Computed values

| formula | symmetry | case | expt. | theory | remark | result |
|---|---|---|---|---|---|---|
| ordered Sn0.25Si0.75 | P3m1 | - | - | PET-MAD-S 1.6 (machine-learned potential) | - | cell volume per atom 23.6 Å3/atom |
| Nb4CN2 | I-4m2 | - | - | rSCAN | doubtful: it includes the strain energy of another functional's geometry | formation enthalpy -1.01 eV atom⁻¹ |
| ZrAsBr | - | sheet | - | PBE+D3(BJ) | doubtful | E_vac − E_CBM 3.58 eV |
| LiScSe2 | P-6m2 | - | - | PET-MAD-S 1.6 (machine-learned potential) | - | cell volume per atom 24.2 Å3/atom |
| LiAlS2 (lithium aluminum disulfide) | P3m1 | - | - | SevenNet-l3i5 (machine-learned potential) | - | C44 12.98 GPa |
| Zn2SeTe | Pmn21 | - | - | DFT (PBEsol) | - | cell volume per atom 24.9 Å3/atom |
| HfZrTa2S8 | P2/m | - | - | r2SCAN+rVV10 | - | electronic DOS in a window of about ±0.4 eV centered on the Fermi energy 0.335 states/eV per atom |
| BaSrTi2O6 | Pmma | 2 + 2 superlattice | - | DFT (PBEsol) | - | ρ 5.652 g/cm³; nearest-neighbor distance averaged over all atoms 2.122 Å; lattice parameter a 5.579 Å; lattice parameter b 3.941 Å; unit-cell parameter c 11.14 Å; average distance from Ba to its 12 nearest neighbors 2.808 Å |
| Au2AlPbO4 | P-6m2 | 2 + 2 superlattice | - | SevenNet-0 (machine-learned potential) | - | cell volume per atom 14.2 Å3/atom |
| Al2NP | P3m1 | - | - | PET-MAD-S 1.6 (machine-learned potential) | - | GH 67.59 GPa; Young's modulus E in the Hill approximation 171.4 GPa; C11 203.3 GPa; C12 71.60 GPa; C13 73.27 GPa; C33 274.6 GPa |
| WO3 (tungsten trioxide) | R-3c | - | - | DFT (r2SCAN) | doubtful | directionally averaged hole effective mass (harmonic mean) 2.330 m₀ |
| HfTiN | Pmn21 | - | - | PET-MAD-S 1.6 (machine-learned potential) | - | formation enthalpy -1.40 eV atom⁻¹ |
| body-centered tetragonal tin | I4/mmm | - | - | DFT-LDA | - | bulk resistivity × MFP, c direction 6.891 10⁻¹⁶ Ω m² |
| Cu3Se2 | P4mm | - | Cu3Se2 (P-421m): formation enthalpy = -0.205 eV/atom (powder, 298.15 K, calorimetry) | DFT (PBE) | - | formation enthalpy -0.08 eV atom⁻¹ |
| MoTe2 | - | sheet, two layers, turned 180°, Te over Te | - | rev-vdW-DF2 | - | interlayer binding energy Eb of the two sheets 0.218 J/m^2 |
| TaNbAsP | Pmm2 | (1,1) superlattice | - | DFT-LDA | - | calculated energy band gap 0.00 eV |